Simulation summary

When InGaAl2O6 [No. 146] ((0001)-plane biaxial strain: +0.8%) is calculated with MACE-MPA-0+D3(BJ) (machine-learned potential), the energy difference ΔE with respect to the unstrained lattice is 1.785 meV per atom and the average in-plane stress (tensile positive) is 3.613 GPa.
When CdHgZn2S4 [No. 156] ((10-10)-plane biaxial strain: +2%) is calculated with DFT (r2SCAN), the energy difference ΔE with respect to the unstrained lattice is 6.110 meV per atom and the average in-plane stress (tensile positive) is 2.138 GPa.
When ZrRuNiSi2 [No. 119] is calculated with DFT-PBE, the B0 is 183 GPa.
We ran r²SCAN+rVV10 on Sn3C2Ge [No. 6] and found that its calculated band gap is 0.00 eV.
We ran DFT-PBE on TaNbN2 [No. 174] ((0001)-plane biaxial strain: -0.8%) and found that its average volume per atom is 11.4 A^3/atom.
We ran MACE-MPA-0 (machine-learned potential) on LiAuSn [P63/mmc] and found that its formation energy is -0.44 eV atom⁻¹.
When SrBaZr2O6 [No. 123] is calculated with DFT-PBE, the average volume per atom is 14.9 A^3/atom.
When WNb2Mo3Co7 [R3m] is calculated with SevenNet-l3i5 (machine-learned potential) (remark: without LO-TO splitting), the ω_max(Γ) is 387 cm-1.
When GeBiSbSe4 [No. 119] is calculated with PET-OMat-S (machine-learned potential), the average volume per atom is 27.8 A^3/atom.
When WVC2 [No. 25] is calculated with PET-MAD-S 1.6 (machine-learned potential), the formation energy is -0.30 eV atom⁻¹.
When TiTaGe2 [Pmm2] is calculated with DFT-PBEsol, the formation energy is -0.36 eV atom⁻¹.
Experiment gives unstrained MoP (P-6m2) a volume of 14.35 Å³/atom (diffraction). We ran revPBE on MoP [No. 187] ((0001)-plane biaxial strain: -1%) and found that its average volume per atom is 14.5 A^3/atom.
We ran PET-OMat-S+D3(BJ) (machine-learned potential) on InGa2Sb3 [No. 156] and found that its B0 is 46 GPa.
When Au4GaPb [No. 146] (at a pressure of 6 GPa) is calculated with DFT-PBEsol, the relative volume variation is -5.434 %.
We ran DFT (r2SCAN) on InAuPdSn [No. 156] (at the lattice parameters of InAuNiSn) and found that its density of states N(E) averaged over approximately EF ± 0.2 eV is 0.391 states/eV per atom and its mean Fermi velocity ⟨vF⟩ is 9.883 10⁵ m/s.
When Ac3In [No. 194] is calculated with DFT (r2SCAN), the average volume per atom is 38.6 A^3/atom.
When MgSiO3 [No. 12] (under biaxial strain of +3% in the (100) plane, other dimensions fixed) is calculated with DFT (LDA), the ⟨dNN⟩ is 1.719 Å, the min. Si–1NN distance is 1.608 Å and the longest Si–neighbour distance in the first coordination sphere is 1.721 Å.
When GeSi2O6 [No. 21] is calculated with DFT-PBE, the effective mass of electrons is 0.54 mₑ.
We ran RPBE on Mg2TiGeO6 [No. 146] (under biaxial strain of +3.6% in the (0001) plane, other dimensions fixed) and found that its energy difference ΔE with respect to the unstrained lattice is 32.97 meV per atom and its average in-plane stress (tensile positive) is 12.62 GPa.
We ran PBE+U on Sr2CrFeO5 [No. 42] and found that its average volume per atom is 14.2 A^3/atom.
We ran TPSS on Ga2Al3Sb5 [No. 119] (at a pressure of 6 GPa) and found that its effective mass of electrons is 0.27 mₑ.
We ran DFT-PBEsol on Na2NiCl4 [No. 141] (spin-unpolarized) and found that its average volume per atom is 20.6 A^3/atom.
When Mn3Sn [No. 194] (spin-unpolarized) is calculated with DFT (r2SCAN), the density of states N(E) averaged over approximately EF ± 0.2 eV is 2.383 states/eV per atom.
We ran DFT-PBEsol on ScInO3 [No. 8] and found that its total (electronic + ionic) dielectric constant is 18.7.